{"compound": "hexagonal NiKAs3O9", "space_group": "P-6c2, no. 188", "method": "PBE+U", "lattice constant a [Å]": 7.018, "lattice constant c [Å]": 10.30}
{"compound": "monoclinic V2CsF7", "space_group": "C2/c, no. 15", "method": "PBE+U", "lattice constant a [Å]": 22.09, "lattice constant b [Å]": 5.537, "lattice constant c [Å]": 5.573, "β of the conventional cell [°]": 104.6}
{"compound": "trigonal TiSiC2", "space_group": "P3m1, no. 156", "method": "PBEsol", "lattice constant a [Å]": 3.172, "lattice constant c [Å]": 15.95, "density [g/cm³]": 3.584, "mean distance to the nearest neighbour [Å]": 1.933}
{"compound": "tetragonal Cd3ZnSe4", "space_group": "I-42m, no. 121", "method": "PBE+D3(BJ)", "lattice constant a [Å]": 6.397, "lattice constant c [Å]": 9.165, "density [g/cm³]": 6.363, "mean distance to the nearest neighbour [Å]": 2.621, "shortest distance from Zn to its first shell of neighbours [Å]": 2.560, "longest distance from Zn to its first shell of neighbours [Å]": 2.560}
{"compound": "Ga2AlAs3", "space_group": "Imm2", "system": "+1% biaxial strain in the (001) plane", "method": "PBEsol", "lattice constant a [Å]": 4.053, "lattice constant b [Å]": 12.15, "lattice constant c [Å]": 5.607, "density [g/cm³]": 4.706, "mean distance to the nearest neighbour [Å]": 2.461, "shortest distance from Al to its first shell of neighbours [Å]": 2.463}
{"compound": "LaYAl2O6", "space_group": "R32", "system": "-1.6% uniaxial strain along [0001]", "method": "PBE", "lattice constant a [Å]": 5.378, "lattice constant c [Å]": 12.80, "density [g/cm³]": 5.872, "mean distance to the nearest neighbour [Å]": 2.000, "shortest distance from La to its first shell of neighbours [Å]": 2.416, "longest distance from La to its first shell of neighbours [Å]": 2.416}
{"compound": "cubic ZrSnO3", "space_group": "Pm-3m, no. 221", "method": "PBEsol", "lattice constant a [Å]": 4.128, "density [g/cm³]": 6.090, "mean distance to the nearest neighbour [Å]": 2.235}
{"compound": "tetragonal PbCo2Gd2", "space_group": "P4/mbm, no. 127", "method": "PBE+U", "lattice constant a [Å]": 7.475, "lattice constant c [Å]": 3.828}
{"compound": "orthorhombic Co2Fe4NdGe6", "space_group": "Cmcm, no. 63", "method": "PBE", "lattice constant a [Å]": 8.134, "lattice constant b [Å]": 17.64, "lattice constant c [Å]": 5.161}
{"compound": "Fe2CoPtNi4", "space_group": "Pmmm", "method": "PBEsol", "lattice constant a [Å]": 3.559, "lattice constant b [Å]": 3.594, "lattice constant c [Å]": 7.040, "density [g/cm³]": 11.07, "mean distance to the nearest neighbour [Å]": 2.466}
{"compound": "tetragonal SnPbSeTe", "space_group": "P4/mmm, no. 123", "system": "at 2 GPa", "method": "LDA", "lattice constant a [Å]": 4.304, "lattice constant c [Å]": 6.058, "density [g/cm³]": 7.880, "mean distance to the nearest neighbour [Å]": 3.029, "shortest distance from Te to its first shell of neighbours [Å]": 3.029, "longest distance from Te to its first shell of neighbours [Å]": 3.043}
{"compound": "hexagonal Fe3Zr2Ge", "space_group": "P6_3/mmc, no. 194", "system": "FM state", "measured": "Fe3Zr2Ge (MgZn2 type, P63/mmc): a = 5.02, c = 8.169 Å", "method": "PBE", "lattice constant a [Å]": 5.013, "lattice constant c [Å]": 8.177, "density [g/cm³]": 7.888, "mean distance to the nearest neighbour [Å]": 2.602}
{"compound": "Sc6InB2Sb", "space_group": "P4/mmm", "method": "PBEsol", "lattice constant a [Å]": 4.606, "lattice constant c [Å]": 9.198, "density [g/cm³]": 4.492, "mean distance to the nearest neighbour [Å]": 2.485}
{"compound": "monoclinic Zn6MgO7", "space_group": "Cm, no. 8", "system": "(001) in-plane biaxial strain of +0.5%", "method": "PBE", "lattice constant a [Å]": 10.90, "lattice constant b [Å]": 3.292, "lattice constant c [Å]": 9.725, "density [g/cm³]": 5.054, "mean distance to the nearest neighbour [Å]": 2.000, "shortest distance from O to its first shell of neighbours [Å]": 1.984}
{"compound": "LaSb2", "space_group": "Cmce", "system": "-1.2% biaxial strain in the (001) plane", "measured": "LaSb2 (Cmce): a = 4.42, c = 18.56 Å (diffraction, on the paper's own axes)", "method": "PBEsol", "lattice constant a [Å]": 6.247, "lattice constant b [Å]": 6.131, "lattice constant c [Å]": 18.32, "density [g/cm³]": 7.240, "mean distance to the nearest neighbour [Å]": 3.021, "shortest distance from Sb to its first shell of neighbours [Å]": 2.825}
{"compound": "monoclinic AlIn5N6", "space_group": "Cm, no. 8", "system": "at 7.5 GPa", "method": "PBEsol", "lattice constant a [Å]": 12.55, "lattice constant b [Å]": 3.399, "lattice constant c [Å]": 8.091, "density [g/cm³]": 6.820, "mean distance to the nearest neighbour [Å]": 2.033, "shortest distance from N to its first shell of neighbours [Å]": 1.870}
{"compound": "trigonal AlCuCo", "space_group": "P3m1, no. 156", "method": "PBEsol", "lattice constant a [Å]": 2.624, "lattice constant c [Å]": 6.000, "density [g/cm³]": 6.936, "mean distance to the nearest neighbour [Å]": 2.465}
{"compound": "monoclinic ZnHgS2", "space_group": "Cm, no. 8", "method": "r²SCAN", "lattice constant a [Å]": 13.27, "lattice constant b [Å]": 3.964, "lattice constant c [Å]": 11.41, "density [g/cm³]": 6.070, "mean distance to the nearest neighbour [Å]": 2.388, "β of the conventional cell [°]": 115.4}
{"compound": "LaNi3", "space_group": "R-3m", "system": "+0.5% biaxial strain in the (0001) plane", "measured": "unstrained LaNi3 (hexagonal, R-3m): a = 5.083, c = 25.09 Å", "method": "PBEsol", "lattice constant a [Å]": 4.991, "lattice constant c [Å]": 24.52, "density [g/cm³]": 8.896, "mean distance to the nearest neighbour [Å]": 2.554, "shortest distance from La to its first shell of neighbours [Å]": 2.866, "longest distance from La to its first shell of neighbours [Å]": 3.393}
{"compound": "rhombohedral Al2InSc2N5", "space_group": "R-3m, no. 166", "system": "+1% strain applied along the [0001] axis", "method": "PBEsol", "lattice constant a [Å]": 3.084, "lattice constant c [Å]": 37.93, "density [g/cm³]": 5.242, "mean distance to the nearest neighbour [Å]": 2.162, "shortest distance from Sc to its first shell of neighbours [Å]": 2.194, "longest distance from Sc to its first shell of neighbours [Å]": 2.219}
{"compound": "tetragonal ZrSiS", "space_group": "P4/nmm, no. 129", "measured": "a = 3.544 Å (tetragonal), density = 4.91 g/cm³ (tetragonal, directly measured density)", "method": "PBEsol", "lattice constant a [Å]": 3.521, "lattice constant c [Å]": 8.028, "density [g/cm³]": 5.051, "mean distance to the nearest neighbour [Å]": 2.588}
{"compound": "Fe5Co3PtNi", "space_group": "Amm2", "system": "+1% biaxial strain in the (001) plane", "method": "PBEsol", "lattice constant a [Å]": 3.587, "lattice constant b [Å]": 3.660, "lattice constant c [Å]": 17.31, "density [g/cm³]": 10.37, "mean distance to the nearest neighbour [Å]": 2.463, "shortest distance from Fe to its first shell of neighbours [Å]": 2.432}
{"compound": "tetragonal RuHfSr2O6", "space_group": "I4/m, no. 87", "method": "PBEsol", "lattice constant a [Å]": 5.616, "lattice constant c [Å]": 8.038, "density [g/cm³]": 7.216, "mean distance to the nearest neighbour [Å]": 2.110}
{"compound": "trigonal Al4In2N5Sb", "space_group": "P3m1, no. 156", "system": "(0001) in-plane biaxial strain of +2%", "method": "rev-vdW-DF2", "lattice constant a [Å]": 3.270, "lattice constant c [Å]": 19.52, "density [g/cm³]": 4.865, "mean distance to the nearest neighbour [Å]": 2.041, "shortest distance from Sb to its first shell of neighbours [Å]": 2.772, "longest distance from Sb to its first shell of neighbours [Å]": 2.772}